Calculated properties

Calculations on KTaO3 (Cmcm) with DFT-PBEsol yield an E_f of -2.50 eV atom⁻¹. When KTaO3 (perovskite, Pm-3m) is measured, the formation enthalpy is -1408 kJ/mol (powder, calorimetry). Calculations on Au2In6Sn (P-3m1) (P-3m1 order with 17% unlike pairs) with PET-MAD-S 1.6 (machine-learned potential) yield an E_f of -0.18 eV atom⁻¹. Calculations on TaNb2P3 (Cm, monoclinic) (ordering with Cm symmetry, 42% of pairs unlike) with DFT-PBEsol yield an E_f of -1.09 eV atom⁻¹. With DFT-PBEsol, we obtain for ordered In0.75Ga0.25N (Amm2, orthorhombic) an E_f of -0.09 eV atom⁻¹.